Simulation summary

Formula	Space group	System	Functional	Remark	Result	experiment
Fe6 Ni2 Pd1 Pt1	P4mm	-	GGA-PBEsol	-	bulk modulus 204 GPa	-
Al5 N2 P2 Sb1	R3m	-	GGA-PBEsol	doubtful	density of states within about 0.2 eV of the Fermi level 0.181 states/eV per atom	-
YNi2Mg3	P6/mmm	-	HSE	-	formation energy -0.1 eV/atom	-
C1 Cd2 La1 Os2	P4/mmm	-	GGA-PBEsol	-	volume 18 Å³/atom	-
Cu1 In1 O4 Sb1	Imma	-	r²SCAN	-	density of states within about 0.4 eV of the Fermi level 0.225 states/eV per atom	-
Si	C2/m	-	GFN1-xTB (tight binding)	-	volume 23 Å³/atom	Si (Fd-3m): volume 20.02 Å³/atom (300 K, diffraction)
S1 Zn1	P6_3mc	at 10 GPa	Stillinger-Weber (force field)	-	volume 18 Å³/atom	S1 Zn1 (10-layer polytype, P63mc) at ambient pressure: volume 19.76 Å³/atom (diffraction)
IrAuF6	R-3	-	LDA	-	net magnetic moment 0.0 μB/atom	-
O3 W1	P-42_1m	uniaxial strain ∥ [001]: -0.8%	SOGGA11	-	computed smallest direct gap 0.989 eV	unstrained O3 W1 (P21/c): smallest direct gap 3.5 eV (direct optical gap, photoelectrochemical)
Ba1 In4 O8 Sr1	Pm	at 8 GPa	DD-RSH-CAM	-	computed smallest direct gap 5.261 eV	-
Hf1 Mo1 Si4 Ti4	P4/m	uniaxial strain ∥ [110]: +2.4%	OFR2	-	computed band gap 0.0 eV	-
Re1 Ta4 Te10	Cm	-	LDA	-	computed band gap 0.0 eV	-